Computed values

Task: estimate the PBE result for trigonal Cu2ScGaO4 (space group P-3m1, #164).
Answer: crystallographic density Dx 5.161 g cm⁻³, mean NN distance 1.911 Å, length of lattice vector a 3.139 Å, unit-cell parameter c 11.53 Å and mean distance between the scandium site and the 6 closest atoms 2.104 Å

Q: What does vdW-DF give for trigonal CoAgNi (space group P3m1, #156) (-2.25% uniaxial strain along [0001], other dimensions held) (remark: doubtful)?
A: The total magnetic moment per atom is 0.00 μB per atom.

Task: estimate the PBEsol result for dhcp Pd (space group P63/mmc).
Answer: lowest Γ-point phonon frequency excluding acoustic modes (imaginary reported as negative) 56.22 1/cm

Task: estimate the PBEsol result for rhombohedral zinc germanium nitride (ZnGeN2) (space group R3m, #160) (remark: without LO-TO splitting).
Answer: highest phonon wavenumber at q = 0 (without LO–TO splitting) 769 1/cm
Experimentally, ZnGeN2 (Pna21) has a highest zone-centre phonon of 785.9 cm⁻¹ (single crystal, polarized micro-Raman).

Q: What does PBEsol give for HfTaO4 (space group P21/c)?
A: The crystallographic density Dx is 9.730 g cm⁻³, the mean NN distance is 2.033 Å, the length of lattice vector a is 5.730 Å, the unit-cell edge length b is 4.798 Å, the unit-cell parameter c is 5.785 Å and the interaxial angle β in the conventional cell is 114.7 deg.

Task: estimate the PBEsol result for orthorhombic ordered ZrSi0.5Ge0.5 (space group Pmn21, #31) (-3% biaxial strain in the (001) plane).
Answer: length of lattice vector a 3.709 Å, unit-cell edge length b 6.785 Å, unit-cell parameter c 5.412 Å, crystallographic density Dx 6.905 g cm⁻³, mean NN distance 2.576 Å and minimum first-shell coordination distance d_min of Zr 2.654 Å

Q: What does GW (G₀W₀@PBE) give for tetragonal scandium niobate (ScNbO4) (space group P-4m2, #115) (at 12 GPa)?
A: The theoretical smallest valence-to-conduction band gap at the same k-point is 3.337 eV.
In the lab, ScNbO4 (monoclinic wolframite-type, P2/c) at ambient pressure shows a band gap of 4.8 eV (powder, UV-vis diffuse reflectance).

Task: estimate the EAM (force field) result for tetragonal CoAl5 (space group P4/mmm, #123).
Answer: cell volume per atom 15.7 Å³/atom

Q: What does LDA give for orthorhombic Rb2NiTe2 (space group Immm, #71) (+4.5% shear strain between [100] and [010])?
A: The theoretical E_gap is 0.30 eV.

Q: What does PBE give for orthorhombic Hf2ZrV (space group Imm2, #44) (-1% biaxial strain in the (001) plane)?
A: The length of lattice vector a is 3.347 Å, the unit-cell edge length b is 9.745 Å, the unit-cell parameter c is 5.007 Å, the crystallographic density Dx is 10.15 g cm⁻³, the mean NN distance is 2.796 Å and the minimum first-shell coordination distance d_min of Hf is 2.776 Å.

Task: estimate the PBE+D3(BJ) result for trigonal ordered SnTiS3.5Se0.5 (space group P3m1, #156).
Answer: DOS near EF (about ±0.4 eV) 0.400 states/eV per atom

Q: What does HSE06@PBE give for orthorhombic Pb3SeO6 (space group Cmcm, #63) (at 6 GPa)?
A: The theoretical smallest valence-to-conduction band gap at the same k-point is 2.762 eV.

Task: estimate the PBEsol result for BaSrZr2O6 (space group Fm-3m).
Answer: length of lattice vector a 8.326 Å, crystallographic density Dx 5.793 g cm⁻³, mean NN distance 2.254 Å, minimum first-shell coordination distance d_min of Ba 2.944 Å and largest Ba–ligand distance in the first coordination shell 2.944 Å

Task: estimate the MACE-MPA-0 (machine-learned potential) result for orthorhombic AgH2AlCO5 (space group Imma, #74).
Answer: Voigt–Reuss–Hill shear modulus 17.84 GPa, aggregate Young's modulus Y (VRH) 48.36 GPa, Poisson's ratio (Hill) 0.355, longitudinal acoustic velocity (polycrystalline average) 4.721 km/s, speed of sound (shear waves, polycrystal) 2.236 km/s and ΘD (elastic) 340.4 K

Q: What does PBE give for tetragonal ordered SrZr0.5Ti0.5O3 (space group P4/mmm, #123)?
A: The formation energy from the elements is -3.20 eV per atom.

Task: estimate the PBE result for HfZrSi2O8 (space group Amm2).
Answer: harmonic mean of the directional hole effective masses 1.450 m_0

Q: What does r2SCAN give for TiRuTe (space group F-43m) (+3% biaxial strain in the (111) plane)?
A: The theoretical smallest valence-to-conduction band gap at the same k-point is 1.221 eV.

Task: estimate the PBEsol result for tetragonal Rb6BiAs (space group P4/mmm, #123) (at 4.5 GPa).
Answer: electron effective mass 0.12 m_0

Q: What does PET-MAD-S 1.6 (machine-learned potential) give for rhombohedral Mg2Cd4HgSe7 (space group R3m, #160) (remark: without LO-TO splitting)?
A: The highest phonon wavenumber at q = 0 (without LO–TO splitting) is 318 1/cm.

Task: estimate the PBE result for orthorhombic Ga7P6As (space group Imm2, #44) (+2% uniaxial strain along [100]).
Answer: length of lattice vector a 3.997 Å, unit-cell edge length b 27.41 Å, unit-cell parameter c 5.488 Å, crystallographic density Dx 4.137 g cm⁻³, mean NN distance 2.391 Å and minimum first-shell coordination distance d_min of Ga 2.379 Å

Task: estimate the SCAN result for tetragonal Cd2HfSnO6 (space group I4mm, #107) (at 6 GPa).
Answer: theoretical smallest valence-to-conduction band gap at the same k-point 0.707 eV

Task: estimate the LDA result for trigonal NiCo5Pd2 (space group P3m1, #156) (-3% biaxial strain in the (0001) plane).
Answer: DOS near EF (about ±0.2 eV) 0.978 states/eV per atom, spin polarization near the Fermi level -46.81 %, max. atomic spin moment ms 1.637 μ_B, strain energy Es 35.68 meV atom⁻¹ and average in-plane stress (tensile positive) -17.99 GPa

Task: estimate the LDA result for orthorhombic HfSn2GeO8 (space group Pmmm, #47).
Answer: electron effective mass 0.25 m_0

Task: estimate the PBEsol result for monoclinic HfNb3Si4 (space group Pm, #6).
Answer: cell volume per atom 15.5 Å³/atom

Q: What does EAM (force field) give for PtNiAl (space group P3m1) (remark: doubtful: it relaxed to a cell whose proportions differ from the given one's by over 8%)?
A: The Voigt–Reuss–Hill shear modulus is 47.76 GPa, the aggregate Young's modulus Y (VRH) is 129.9 GPa, the c11 is 241.6 GPa, the c12 is 134.5 GPa, the c13 is 106.7 GPa and the c33 is 219.2 GPa.

Task: estimate the PBEsol result for monoclinic CdMnS2 (space group Cm, #8) (-2.4% uniaxial strain along [010]).
Answer: length of lattice vector a 6.901 Å, unit-cell edge length b 3.914 Å, unit-cell parameter c 6.573 Å, crystallographic density Dx 4.330 g cm⁻³, mean NN distance 2.388 Å and minimum first-shell coordination distance d_min of S 2.351 Å

Task: estimate the GFN1-xTB (tight binding) result for trigonal ordered Ge0.75Si0.25 (space group P3m1, #156) (+1.2% uniaxial strain along [1-100]) (remark: doubtful: the gap is so narrow that the bands may be crossed or inverted).
Answer: theoretical smallest valence-to-conduction band gap at the same k-point 0.402 eV

Task: estimate the r2SCAN result for In2ClI (space group P4/mmm).
Answer: formation energy from the elements -0.72 eV per atom

Task: estimate the PBEsol result for cubic TaZn2 (space group Fd-3m, #227) (on the lattice of MgZn2).
Answer: lowest Γ-point phonon frequency excluding acoustic modes (imaginary reported as negative) 65.05 1/cm

Task: estimate the HSE06 result for tetragonal KCuH3 (space group I4/mcm, #140) (-2.4% uniaxial strain along [110]) (remark: doubtful: the step to a band edge, which was taken from another method's bands, may not hold here).
Answer: theoretical E_gap 0.00 eV

Task: estimate the r2SCAN result for wurtzite indium(III) phosphide.
Answer: theoretical smallest valence-to-conduction band gap at the same k-point 1.109 eV
In the lab, InP (P63mc) shows a band gap of 1.42 eV (nanostructure, 300 K, photoluminescence).

Task: estimate the PBEsol result for tetragonal Pt3Ni3As2 (space group P-4m2, #115).
Answer: DOS near EF (about ±0.2 eV) 1.026 states/eV per atom